Computed values

PET-OMat-S (machine-learned potential) gives titanium orthosilicate (TiSiO4) (#5) a volume of 19 Å³ per atom. PBEsol predicts that InAlPAs (#8) has a volume of 24 Å³ per atom. Measurements on LaTaO4 (Cmc21) find a volume of 13.70 Å³/atom (diffraction). PBE predicts that lanthanum tantalate (LaTaO4) (#13) has a volume of 14 Å³ per atom. PBE predicts that NiCoFe2 (#8) has a volume of 11 Å³ per atom. PBEsol gives SiGe2N4 (#122) a volume of 11 Å³ per atom. PBE predicts that 2H-aluminum phosphide has a volume of 21 Å³ per atom. MACE-MPA-0+D3(BJ) (machine-learned potential) gives Li3Al2GaS6 (C2) a volume of 19 Å³ per atom. PET-OMAD-S (machine-learned potential) gives CuGa2SiN4 (P-6m2) a volume of 10 Å³ per atom. r2SCAN predicts that rock-salt YBi (Fm-3m) has a volume of 32 Å³ per atom. revPBE predicts that AgCuCl2 (#115) has a volume of 24 Å³ per atom. LAK predicts that GaAl3Sb4 (#215) has a volume of 31 Å³ per atom. PBE predicts that SnSiO4 (#5) has a volume of 18 Å³ per atom. PBE+D3(BJ) predicts that cubic perovskite KBiO3 (Pm-3m) has a volume of 16 Å³ per atom. Measurements on GeAsSe (Pnna) find a volume of 24.94 Å³/atom (diffraction). PET-OMat-S+D3(BJ) (machine-learned potential) gives GeAsSe (#52) a volume of 25 Å³ per atom. PBEsol predicts that Cu6AgKO4 (#166) has a volume of 15 Å³ per atom. PBEsol predicts that AuCoMn2 (#123) (remark: not the ground state) has a volume of 14 Å³ per atom. When CuGaSe2 (I-42d) is measured, the volume is 21.76 Å³/atom (293 K, diffraction). PBEsol gives chalcopyrite copper gallium diselenide a volume of 22 Å³ per atom. In experiments on MnSe (P63mc), the volume is 24.70 Å³/atom (diffraction). LDA predicts that manganese selenide (MnSe) (#225) has a volume of 17 Å³ per atom. PET-OMat-S+D3(BJ) (machine-learned potential) predicts that SnZrS4 (#10) has a volume of 22 Å³ per atom. In the lab, AgTi (P4/mmm) shows a volume of 17.17 Å³/atom (diffraction). LDA gives B11 AgTi a volume of 16 Å³ per atom. Experimentally, K2TeO3 (P-3) has a volume of 20.11 Å³/atom (diffraction). SCAN gives potassium tellurite (K2TeO3) (#147) a volume of 20 Å³ per atom. PET-OMat-S+D3(BJ) (machine-learned potential) gives GaInS3 (#161) a volume of 20 Å³ per atom. PBE+D3(BJ) predicts that V2NbTaSe10 (#8) has a volume of 27 Å³ per atom. r2SCAN+rVV10 predicts that Sc3YO6 (#146) has a volume of 12 Å³ per atom.